Computed values

Formula, Symmetry, Case, measured, Functional, Remark, Result
SrSi2-type barium silicide, -, ε_biax = -1.2% in the (001) plane, unstrained BaSi2 (Pnma): band gap = 1.3 eV, DFT-PBEsol, -, calculated band gap Eg 0.00 eV
tetragonal GdTeSe2O, "P4/nmm, tetragonal", shear strain of +3.6% between the [100] and [001] directions, -, DFT-PBEsol, without LO-TO splitting, highest Γ-point phonon frequency 442 cm^-1
PtAu3, C2/m, +2.4% biaxial strain in the (001) plane, -, SG4, -, V/N 16.6 Å3/atom
PbHg2MgTe4, I-4, on the lattice of CdHg2MgTe4, -, DFT-HSE06, without LO-TO splitting, highest Γ-point phonon frequency 266 cm^-1
InGaAlAs3, Imm2, on the lattice of InGaAlP3, -, DFT-PBEsol, -, calculated band gap Eg 1.07 eV
hexagonal Zn2Pt3La, "P6/mmm, hexagonal", -, -, SevenNet-0 (machine-learned potential), -, elastic stiffness constant C44 28.85 GPa; Poisson's ratio (Voigt–Reuss–Hill average) 0.390; longitudinal sound velocity vl (polycrystalline) 3.973 km/s; shear sound speed (polycrystalline) 1.685 km/s; Debye temperature from elastic wave velocities 214.5 K
tetragonal Pd4Nb, "I4/m, tetragonal", ε_biax = -1% in the (001) plane, -, PET-OMat-S (machine-learned potential), -, elastic strain energy 1.516 meV per atom; half-trace of the in-plane stress tensor (compression negative) -1.617 GPa
cubic platinum diantimonide, "Fm-3m, cubic", -, -, DFT-PBEsol, -, N(E) within ~0.2 eV of EF 0.331 states/eV per atom; unscreened plasma energy averaged over polarisation directions 4.993 eV; (ρλ)_avg over directions 17.20 10⁻¹⁶ Ω m²
tetragonal Cu2ScLaO2Te2, "P4mm, tetragonal", -, -, DFT-r2SCAN, -, V/N 18.7 Å3/atom
CuSn, P6/mmm, -, -, DFT-HSE06, without LO-TO splitting, highest Γ-point phonon frequency 191 cm^-1
trigonal Sn2YN3, "P-3m1, trigonal", -, -, vdW-DF2, without LO-TO splitting, highest Γ-point phonon frequency 467 cm^-1
orthorhombic Mo3Ti, "Immm, orthorhombic", -, -, DFT-PBEsol, -, electron-phonon coupling strength λ 0.306; electron mean free path λ (300 K) 11.40 nm
monoclinic ordered InP0.8Sb0.2, "Cm, monoclinic", +2% [100] uniaxial strain, -, DFT-r2SCAN, -, "elastic strain energy 3.310 meV per atom; σ (uniaxial, tension positive) 1.934 GPa"
Mg2Si, Fm-3m, "+2.4% uniaxial strain along [001], other dimensions held", unstrained Mg2Si (Fm-3m): highest zone-centre phonon = 267 cm⁻¹ (at 300 K), DFT-r2SCAN, without LO-TO splitting, highest Γ-point phonon frequency 272 cm^-1
V2O5, P-1, at 12 GPa, "V2O5 (Pmmn) at ambient pressure: volume = 12.80 Å³/atom (292 K, diffraction)", DFT-PBEsol, -, V/N 11.0 Å3/atom
CoPtBr6, R-3, -, -, DFT-HSE06, -, magnetic moment per atom 0.38 Bohr magnetons per atom
CaAu4P2, R-3m, -, -, DFT-PBEsol, without LO-TO splitting, highest Γ-point phonon frequency 210 cm^-1
monoclinic HgSn2Pb2S5, "Cm, monoclinic", "(010) plane strained biaxially by +1.5%, remaining dimensions unchanged", -, DFT-HSE06, -, lowest q = 0 optical phonon frequency ν_opt (minus sign if imaginary) 22.85 cm^-1
orthorhombic platinum digermanide, "Pnnm, orthorhombic", -, -, DFT (LDA), -, N(E) within ~0.2 eV of EF 0.381 states/eV per atom
rhombohedral TaNS, "R-3m, rhombohedral", -, -, r2SCAN+D3(BJ), -, cell length a 3.435 Å; unit-cell parameter c 27.15 Å; density 8.152 g/cm3; average nearest-neighbour interatomic distance 2.231 Å
tetragonal Rh2LaB2N, "I4/mmm, tetragonal", -, -, DFT-PBEsol, -, calculated band gap Eg 0.00 eV
rhombohedral Al4In3P7, "R3m, rhombohedral", -, -, PET-OMat-S (machine-learned potential), -, lowest q = 0 optical phonon frequency ν_opt (minus sign if imaginary) 36.96 cm^-1
monoclinic ZrHfCa2SbP3, "Pm, monoclinic", ε_biax = +1% in the (001) plane, -, TASK, -, N(E) within ~0.2 eV of EF 0.085 states/eV per atom
triclinic ordered MnAs2.5P1.5, "P1, triclinic", -, -, DFT-r2SCAN, doubtful: the gap is so narrow that the bands may be inverted, electron effective mass 0.97 m₀
vacancy-ordered double perovskite Cs2ZrBr6, Fm-3m, -, -, DFT-r2SCAN, without LO-TO splitting, highest Γ-point phonon frequency 224 cm^-1
Ba2TiPbO6, Fm-3m, -, -, MACE-MPA-0 (machine-learned potential), -, longitudinal sound velocity vl (polycrystalline) 5.662 km/s; shear sound speed (polycrystalline) 3.197 km/s; Debye temperature from elastic wave velocities 432.9 K
rhombohedral Zn4Cd3S6Se, "R3m, rhombohedral", -, -, DFT-r2SCAN, -, total (electronic + ionic) dielectric constant 9.2
tetragonal GaSc6N7, "I4/mmm, tetragonal", -, -, DFT-HSE06, -, density 4.687 g/cm3; average nearest-neighbour interatomic distance 2.189 Å; cell length a 3.159 Å; unit-cell parameter c 31.07 Å; Ga-site bond length averaged over the 6 nearest neighbours 2.200 Å
orthorhombic B3As2N, "Cmc2_1, orthorhombic", -, -, PET-OMAD-S (machine-learned potential), -, Tr(κL)/3 at 300 K 118.4 W m-1 K-1; average κL at 300 K (isotopically pure) 120.0 W m-1 K-1
TiAl, P4/mmm, -, -, DFT-PBEsol, -, N(E) within ~0.2 eV of EF 0.894 states/eV per atom
orthorhombic ordered InP0.75Sb0.25, "Amm2, orthorhombic", -, -, DFT (LDA), without LO-TO splitting, highest Γ-point phonon frequency 315 cm^-1
trigonal AlRbAsH, "P3m1, trigonal", -, -, optPBE-vdW, -, lowest q = 0 optical phonon frequency ν_opt (minus sign if imaginary) 82.00 cm^-1